Calculated properties

When Mg2Ga2O5 (Ima2) is calculated with r²SCAN+rVV10, the vertical energy gap from the conduction band edge to the next band up is 3.73 eV, the minimum energy spacing between the highest and second-highest valence bands near the band edge is 0.52 eV, the effective hole mass m_h* along the direction of smallest mass is 0.39 mₑ, the energy separation between the VBM and the opposite-spin valence band edge is 0.00 eV and the energy separation between the highest and second-highest valence bands at the VBM k-point is 0.60 eV.
When Ca2SbH (P4/nmm) is calculated with r²SCAN+rVV10, the vertical energy gap from the conduction band edge to the next band up is 0.00 eV, the minimum energy spacing between the highest and second-highest valence bands near the band edge is 0.27 eV, the effective hole mass m_h* along the direction of smallest mass is 0.21 mₑ, the largest principal effective mass of holes is 0.98 mₑ, the energy separation between the VBM and the opposite-spin valence band edge is 0.00 eV and the energy separation between the highest and second-highest valence bands at the VBM k-point is 0.36 eV.
We ran r²SCAN on tetragonal Sr₃Al₂O₆ (tristrontium aluminate) (I4/mmm) and found that its vertical energy gap from the conduction band edge to the next band up is 1.79 eV, its minimum energy spacing between the highest and second-highest valence bands near the band edge is 0.07 eV, its effective hole mass m_h* along the direction of smallest mass is 0.77 mₑ, its energy separation between the VBM and the opposite-spin valence band edge is 0.00 eV and its energy separation between the highest and second-highest valence bands at the VBM k-point is 0.11 eV.
We ran r²SCAN+rVV10 on BaZn2O3 (Immm) and found that its vertical energy gap from the conduction band edge to the next band up is 2.14 eV, its minimum energy spacing between the highest and second-highest valence bands near the band edge is 0.27 eV, its effective hole mass m_h* along the direction of smallest mass is 0.46 mₑ, its largest principal effective mass of holes is 6.65 mₑ, its energy separation between the VBM and the opposite-spin valence band edge is 0.00 eV and its energy separation between the highest and second-highest valence bands at the VBM k-point is 0.49 eV.
We ran a calculation of effective masses (r²SCAN on HSE06's structure, without spin-orbit coupling) on monoclinic Na2 O4 Rh1 Zn1 (P2/c) and found that its vertical energy gap from the conduction band edge to the next band up is 0.12 eV, its minimum energy spacing between the highest and second-highest valence bands near the band edge is 0.00 eV, its effective hole mass m_h* along the direction of smallest mass is 2.69 mₑ, its energy separation between the VBM and the opposite-spin valence band edge is 0.00 eV and its energy separation between the highest and second-highest valence bands at the VBM k-point is 0.25 eV.
When Mg3WN4 (Pmn21) is calculated with r²SCAN, the vertical energy gap from the conduction band edge to the next band up is 0.00 eV, the minimum energy spacing between the highest and second-highest valence bands near the band edge is 0.00 eV, the effective hole mass m_h* along the direction of smallest mass is 1.70 mₑ, the largest principal effective mass of holes is 2.90 mₑ, the energy separation between the VBM and the opposite-spin valence band edge is 0.00 eV and the energy separation between the highest and second-highest valence bands at the VBM k-point is 0.29 eV.
When orthorhombic C1 Ga3 N3 Si1 (Pmn2₁) is calculated with r²SCAN+rVV10, the vertical energy gap from the conduction band edge to the next band up is 1.72 eV, the minimum energy spacing between the highest and second-highest valence bands near the band edge is 0.01 eV, the effective hole mass m_h* along the direction of smallest mass is 0.64 mₑ, the largest principal effective mass of holes is 17.97 mₑ, the energy separation between the VBM and the opposite-spin valence band edge is 0.00 eV and the energy separation between the highest and second-highest valence bands at the VBM k-point is 0.03 eV.
When monoclinic Ge1 S4 Sr2 (P2₁/m) is calculated with r²SCAN, the vertical energy gap from the conduction band edge to the next band up is 0.26 eV, the minimum energy spacing between the highest and second-highest valence bands near the band edge is 0.23 eV, the effective hole mass m_h* along the direction of smallest mass is 0.37 mₑ, the largest principal effective mass of holes is 6.75 mₑ, the energy separation between the VBM and the opposite-spin valence band edge is 0.00 eV and the energy separation between the highest and second-highest valence bands at the VBM k-point is 0.37 eV.
When monoclinic InNbO₄ (indium niobate) (P2/c) is calculated with r²SCAN+rVV10, the vertical energy gap from the conduction band edge to the next band up is 0.48 eV, the minimum energy spacing between the highest and second-highest valence bands near the band edge is 0.02 eV, the effective hole mass m_h* along the direction of smallest mass is 2.07 mₑ, the largest principal effective mass of holes is 3.05 mₑ, the energy separation between the VBM and the opposite-spin valence band edge is 0.00 eV and the energy separation between the highest and second-highest valence bands at the VBM k-point is 0.25 eV.
We ran r²SCAN+rVV10 on tetragonal Be1 O2 Zn1 (I-42d) and found that its vertical energy gap from the conduction band edge to the next band up is 2.92 eV, its minimum energy spacing between the highest and second-highest valence bands near the band edge is 0.14 eV, its effective hole mass m_h* along the direction of smallest mass is 1.49 mₑ, its largest principal effective mass of holes is 2.24 mₑ, its energy separation between the VBM and the opposite-spin valence band edge is 0.00 eV and its energy separation between the highest and second-highest valence bands at the VBM k-point is 0.21 eV.
When tetragonal zircon bismuth orthovanadate is calculated with r²SCAN+rVV10, the vertical energy gap from the conduction band edge to the next band up is 0.83 eV, the minimum energy spacing between the highest and second-highest valence bands near the band edge is 0.77 eV, the effective hole mass m_h* along the direction of smallest mass is 0.41 mₑ, the largest principal effective mass of holes is 1.75 mₑ, the energy separation between the VBM and the opposite-spin valence band edge is 0.00 eV and the energy separation between the highest and second-highest valence bands at the VBM k-point is 0.97 eV.
When tetragonal Bi₂O₂Se (bismuth oxyselenide) (I4/mmm) is calculated with r²SCAN, the vertical energy gap from the conduction band edge to the next band up is 3.85 eV, the minimum energy spacing between the highest and second-highest valence bands near the band edge is 0.22 eV, the effective hole mass m_h* along the direction of smallest mass is 0.46 mₑ, the largest principal effective mass of holes is 26.4 mₑ, the energy separation between the VBM and the opposite-spin valence band edge is 0.00 eV and the energy separation between the highest and second-highest valence bands at the VBM k-point is 0.27 eV. Experimentally, it has a hole mass of 0.3 m_e (single crystal, transverse, ARPES).